formula  space group  system  functional  remark  result  experimental value
Pb7Se5Te2  R3m, #160  -  DFT-r2SCAN  -  hole conductivity effective mass (directional harmonic mean) 0.580 m_0  -
Fe6PdPt3Ni4 intermetallic  P1, #1  -  DFT-r2SCAN  -  cell length a 4.581 Å; unit-cell edge length b 6.809 Å; lattice parameter c 6.950 Å; ρ_calc 11.80 g cm⁻³; average nearest-neighbour interatomic distance 2.545 Å  -
C28H12F4N4O2S2  P-1, #2  at 1 GPa  rVV10  -  theoretical electronic band gap 0.26 eV  -
cubic perovskite TlNiF3  -  -  DFT-PBEsol  not the ground state  magnetic moment per atom 0.40 μB/atom  TlNiF3 (6H, P63/mmc): saturation moment per atom 0.084 μB (77 K)
In5AlN4Sb2  P3m1, #156  -  DFT-r2SCAN  -  formation energy from the elements -0.15 eV/atom  -
CdSnGe2P3As  P1, #1  -  MS-B86bl  -  average DOS within approximately ±0.2 eV of the Fermi level 0.103 states/eV per atom  -
BaMg2 intermetallic  C2/c, #15  -  BEEF-vdW  -  formation energy from the elements -0.05 eV/atom  BaMg2 (β): formation enthalpy -6.3 kJ/mol
BiSbS4  P1  P1 order with 60% unlike pairs  PET-OMAD-S+D3(BJ) (machine-learned potential)  -  relative energy E_rel (reference: Cm ordering) 1.577 meV per atom  -
cobalt gallium selenide Co2Ga2Se5  P-3m1, #164  at 1.5 GPa  optB88-vdW  doubtful  average DOS within approximately ±0.2 eV of the Fermi level 0.347 states/eV per atom  -
palladium aluminum antimonide Pd6AlSb  Amm2, #38  -  DFT-PBEsol  doubtful: it relaxed to a cell whose proportions differ from the given one's by over 8%  formation energy from the elements -0.54 eV/atom  -
beryllium cadmium mercury sulfide BeCdHgS3  Cm, #8  -  PET-MAD-S 1.6 (machine-learned potential)  -  formation energy from the elements -0.73 eV/atom  -
Zr4Ir2Co  R-3m  -  DFT-PBEsol  -  magnetic moment per atom 0.13 μB/atom  -
AtIBr2  Cmc21, #36  -  TASK  -  hole conductivity effective mass (directional harmonic mean) 1.890 m_0  -
TaCoNi intermetallic  Cmcm, #63  -  DFT-PBEsol  -  cell volume per atom 12.6 Å3/atom  -
ε-iron monosilicide  P213, #198  -4.5% biaxial strain in the (110) plane  HSEsol  -  onset of the high-absorption region (α ≥ 10/μm) 1.365 eV; power reflection coefficient at 589 nm 44.93 %; 589 nm refractive index 4.573; optical constant k at λ = 589 nm 1.470; 193 nm refractive index 2.931; optical constant k at λ = 193 nm 1.806  -
zirconium ruthenium germanide Zr2RuGe2  P4/mbm, #127  -1% uniaxial strain along [110]  DFT-HSE06  -  theoretical electronic band gap 0.00 eV  -
BiO2  I41/amd  -  DFT-PBEsol  -  bulk modulus B 113 GPa  -
Mg3CdGeO6  R3m, #160  -  DFT-r2SCAN  -  cell volume per atom 12.3 Å3/atom  -
VAg intermetallic  P21/m, #11  -  MACE-MPA-0 (machine-learned potential)  doubtful  lowest ω_opt(Γ) (< 0 if imaginary) 43.06 cm^-1  -
Sn4Ge10SiC  P1, #1  -  DFT (LDA)  doubtful: it includes the strain energy of another functional's geometry  formation energy from the elements 0.18 eV/atom  -
C15H10O2  P-1, #2  at 1 GPa  PET-OMat-S+D3(BJ) (machine-learned potential)  -  cell volume per atom 8.6 Å3/atom  C15H10O2 (P-1) at ambient pressure: volume 9.78 Å³/atom (296 K, diffraction)
Sc4RhNi2Ga intermetallic  R-3m, #166  -  DFT-r2SCAN  -  average DOS within approximately ±0.2 eV of the Fermi level 0.572 states/eV per atom  -
Mn4N (tetramanganese nitride)  Pm-3m, #221  +3% biaxial strain in the (110) plane  DFT-r2SCAN  -  magnetic moment per atom 2.87 μB/atom  unstrained Mn4N (Pm-3m): saturation moment per atom 0.2 μB (0 K)
WNi3 intermetallic  Pmmn, #59  -  HSE03  -  cell volume per atom 11.5 Å3/atom  -